Calculated properties

Task: estimate the DFT-PBE result for w-BN (P63mc) (-2.4% uniaxial strain along [11-20]).
Answer: min. optical phonon freq. at Γ (imag. as negative) 472.3 cm^-1 and relative permittivity εr (electronic contribution, averaged over directions) 4.606
Experimentally, unstrained BN (cubic) has an electronic permittivity of 4.5 (polycrystal, 298 K, hot-pressed compact of crystallites, infrared reflectivity oscillator analysis).

Task: estimate the DFT-PBE result for rock-salt RbF (Fm-3m) (-3% biaxial strain in the (110) plane, other dimensions held).
Answer: min. optical phonon freq. at Γ (imag. as negative) 146.4 cm^-1

Q: What does DFT-PBEsol give for Hf2YZr (Pmm2) (+3.6% uniaxial strain along [001])?
A: The min. optical phonon freq. at Γ (imag. as negative) is 64.92 cm^-1.

Task: estimate the MACE-MPA-0+D3(BJ) (machine-learned potential) result for AuCl4Ga (C2/m).
Answer: min. optical phonon freq. at Γ (imag. as negative) -36.21 cm^-1

Task: estimate the SevenNet-0 (machine-learned potential) result for GaKO2 (P6_3/mmc).
Answer: min. optical phonon freq. at Γ (imag. as negative) -125.4 cm^-1

Task: estimate the MACE-MPA-0 (machine-learned potential) result for KO6ScTi2 (P4/mmm).
Answer: min. optical phonon freq. at Γ (imag. as negative) -279.7 cm^-1

Q: What does DFT-PBEsol give for perovskite F3KZn (-2% uniaxial strain along [001])?
A: The min. optical phonon freq. at Γ (imag. as negative) is 121.3 cm^-1, the relative permittivity εr (electronic contribution, averaged over directions) is 2.406, the n_avg (long-wavelength limit, mean over directions) is 1.551 and the birefringence n∥ − n⊥ relative to the optic axis is -0.002.
In experiments on unstrained F3KZn (Pm-3m), the electronic permittivity is 2.17 (single crystal, infrared reflectivity at room temperature) and the refractive index is 1.53 (at 589 nm).

Task: estimate the DFT-PBE result for As3In5P2 (Imm2) (+2% biaxial strain in the (010) plane).
Answer: min. optical phonon freq. at Γ (imag. as negative) 44.59 cm^-1

Q: What does PET-OMat-S (machine-learned potential) give for MoO9S2 (Cmmm)?
A: The min. optical phonon freq. at Γ (imag. as negative) is -663.7 cm^-1.

Task: estimate the GFN1-xTB (tight binding) result for CuPt-ordered AlAs2Ga (R3m).
Answer: min. optical phonon freq. at Γ (imag. as negative) 44.15 cm^-1

Q: What does MACE-MPA-0 (machine-learned potential) give for MnFeCo6 (P4/mmm)?
A: The min. optical phonon freq. at Γ (imag. as negative) is 131.5 cm^-1.

Q: What does PET-MAD-S 1.6 (machine-learned potential) give for HgMgSeTe (R3m)?
A: The min. optical phonon freq. at Γ (imag. as negative) is 37.94 cm^-1.

Q: What does DFT-PBEsol give for ReO3-type O3W (+3% biaxial strain in the (001) plane, other dimensions held)?
A: The min. optical phonon freq. at Γ (imag. as negative) is -390.8 cm^-1.

Q: What does Buckingham (force field) give for rutile TiO2 (P42/mnm) (+1.5% biaxial strain in the (001) plane)?
A: The min. optical phonon freq. at Γ (imag. as negative) is 165.8 cm^-1.

Task: estimate the EAM (force field) result for Co2Cu2Pt (R3m).
Answer: min. optical phonon freq. at Γ (imag. as negative) 51.33 cm^-1

Q: What does PET-OMat-S (machine-learned potential) give for AsCu6P3 (R-3m)?
A: The min. optical phonon freq. at Γ (imag. as negative) is 19.51 cm^-1.